Simulation summary

calcium peroxide (CaO2) in Immm, -1.5% (100) biaxial strain; DFT (r2SCAN) (remark: without LO-TO splitting); highest zone-center phonon frequency: 899 cm-1
AcBr2I in Cmcm; SCAN; calculated band gap: 3.3 eV
cubic CdO2 in Pa-3, -3.6% biaxial strain in the (110) plane; DFT (LDA); energy relative to the unstrained cell: 17.36 meV/atom; mean in-plane stress, positive in tension: -6.145 GPa
Zn5S4Se in R3m; DFT (r2SCAN); calculated band gap: 2.1 eV
PdAgO2 in Pmmm, +1% (001) biaxial strain; hybrid DFT (HSE06); calculated band gap: 0.0 eV
WZrS2Se2 in P3m1; r2SCAN+D3(BJ); volume: 21 Å³/atom
La2NCl in R-3m, cell parameters taken from La2CCl; DFT (r2SCAN) (remark: doubtful: two programs disagree under PBEsol); Drude plasma energy (along c): 0.581 eV; resistivity times mean free path, ρλ (along c): 328.0 10⁻¹⁶ Ω m²
zinc aluminum selenide (ZnAl2Se4) in I-42m; DFT (r2SCAN); volume: 24 Å³/atom; vs experiment: ZnAl2Se4 (I-4): volume 23.58 Å³/atom (diffraction)
GaB4P4Sb in Imm2; DFT (PBEsol); formation energy: -0.1 eV/atom
Ir2CuAl in Fm-3m; DFT (r2SCAN); formation energy: -0.4 eV/atom
W2Al in P-3m1; EAM (force field); elastic constant C44: 58.62 GPa; Poisson's ratio (Hill average): 0.341; longitudinal speed of sound in a polycrystal: 4.878 km/s; transverse speed of sound in a polycrystal: 2.395 km/s; elastic Debye temperature: 311.0 K
AuP in Imma; RPA@r2SCAN (remark: doubtful: it includes the strain energy of another functional's geometry); formation energy: 0.0 eV/atom